[PBEsol] Ti2CrN3 (titanium chromium nitride) [#164]: unit-cell parameter a = 2.970 Å, lattice constant c = 7.058 Å
[r²SCAN] AlB2-type TaB2 [P6/mmm], Nb substituting for Ta, 25% Nb: unit-cell parameter a = 3.094 Å, lattice constant c = 3.316 Å, mean distance between the dopant and its 12 nearest neighbours = 2.438 Å, ΔV/V (per-atom volumes) = 0.242 %
[r²SCAN] Zr2N [P42/mnm]: unit-cell parameter a = 5.416 Å, lattice constant c = 3.304 Å
[LDA] FeB-type titanium monosilicide [#62]: unit-cell parameter a = 6.399 Å, length of lattice vector b = 3.586 Å, lattice constant c = 4.921 Å, density = 4.467 g/cm3, mean nearest-neighbour (NN) spacing = 2.446 Å, shortest interatomic distance = 2.371 Å; vs measured: a = 6.55, b = 3.64, c = 4.99 Å (published cell of synthetic TiSi, on the paper's own axes), density 4.21 g/cm³ (X-ray)